Calculated properties

| Formula | Space group | Case | experiment | Theory | Atomic volume [A^3/atom] |
|---|---|---|---|---|---|
| AsGaIn2P2 | P-3m1 | - | - | PET-MAD-S 1.6 (machine-learned potential) | 20.1 |
| Mo2N3Ta | P-3m1 | - | - | r2SCAN meta-GGA | 10.4 |
| BaCaO12Sb4 | P-31m | (0001) plane strained biaxially by +1.6% | - | MACE-MPA-0+D3(BJ) (machine-learned potential) | 15.0 |
| SSe2Zn3 | I-4m2 | - | - | GGA-PBEsol | 21.3 |
| LiScN2I2 | P21/c | - | - | GGA-PBEsol | 27.0 |
| InKOSe | Pmm2 | - | - | GGA-PBEsol | 25.6 |
| C3N3Ru2Ta4 | P-62m | - | - | PET-OMAD-S (machine-learned potential) | 10.5 |
| Al2Ga | P-3m1 | - | - | WC | 16.6 |
| GeScInSe4 | I-4m2 | -3% uniaxial strain along [001] | - | MACE-MPA-0 (machine-learned potential) | 24.2 |
| Ca2O6SnZr | P4/mmm | - | - | rigid-ion Morse (force field) | 13.5 |
| HfO6Se2 | P21/c | - | - | GGA-PBE | 16.9 |
| TaNbVSi6 | P2 | - | - | PET-OMat-S (machine-learned potential) | 14.2 |
| O8Si3Ti | Cmmm | - | - | SevenNet-0 (machine-learned potential) | 10.1 |
| AlGaIn2N6Sc2 | Pm | (010) plane strained biaxially by +0.5% | - | GGA-PBE | 11.3 |
| NbS4W | P-6m2 | - | - | GFN1-xTB (tight binding) | 16.8 |
| IrKLaO4 | I4mm | - | - | SevenNet-l3i5 (machine-learned potential) | 14.3 |
| O5SnW | Pm | under uniaxial strain of +1.2% in the [001] direction | - | PET-OMat-S (machine-learned potential) | 14.4 |
| NaO6SrTa2 | Cmmm | (001) plane strained biaxially by -1% | - | DFT-LDA | 12.1 |
| SnSi2O6 | C2 | - | - | MACE-MPA-0+D3(BJ) (machine-learned potential) | 14.1 |
| θ-Ni2Si | P63/mmc | - | volume = 10.22 Å³/atom (diffraction) | PET-OMat-S (machine-learned potential) | 10.9 |
| AuO2Y | P63/mmc | (0001) plane strained biaxially by +1.5% | - | GGA-PBE | 17.2 |
| rock-salt HfN | Fm-3m | at 3 GPa | HfN (Fm-3m) at ambient pressure: volume = 11.53 Å³/atom (diffraction) | MACE-MPA-0 (machine-learned potential) | 11.5 |
| SnGe3SeTe3 | Cm | -1% biaxial strain in the (001) plane | - | SevenNet-0 (machine-learned potential) | 28.3 |
| Ga2O3 | R3m | - | Ga2O3 (C2/m): volume = 10.44 Å³/atom (273 K, diffraction) | PET-OMat-S+D3(BJ) (machine-learned potential) | 10.5 |